Crystal; Space group; System; Functional; Remark; Result; lab value
Cd₃Te₂S; P3m1; -; r2SCAN+rVV10; -; "density 5.53 g/cm³; cohesive energy 2.56 eV/atom"; -
Ta₃Si; Pnma; -; DFT (r2SCAN); -; "density 14.07 g/cm³; energy above competing phases 96 meV/atom; cohesive energy 7.52 eV/atom; states at Fermi level 0.37 per eV per atom"; Ta3Si (PTi3 type, P42/n): density 14.11 g/cm³
InAlSe₂; I4/mcm; (100) surface plane; RPBE; on (100), C next to Se, O to Al; "barrier to splitting gaseous CO2 in RPBE 1.63 eV; energy of CO2's fragments side by side in RPBE 0.64 eV"; -
Ho₁₆Ga₃₁Sb; Cm; -; hybrid DFT (HSE06); 4f moments left out; net magnetic moment 0.00 μB per atom; -
zinc germanium nitride; P4̄m2; -; hybrid DFT (HSE06); -; "theoretical least direct gap 2.51 eV; theoretical band gap with spin-orbit coupling 2.51 eV; density 6.11 g/cm³; energy above competing phases 55 meV/atom"; ZnGeN2 (Pna21): band gap 3.2 eV (powder, diffuse reflectance at room temperature), band gap 3.2 eV
In2Se3; I41/amd; -; hybrid DFT (HSE06); -; theoretical band gap with spin-orbit coupling 1.04 eV; In2Se3 (phase not stated): band gap 1.3 eV
NaCa2NTe; P4/mmm; -; DFT (PBEsol); -; theoretical band gap 0.00 eV; -
CsCuTiSeS2; Cmc21; -; r2SCAN+rVV10; -; net magnetic moment 0.00 μB per atom; -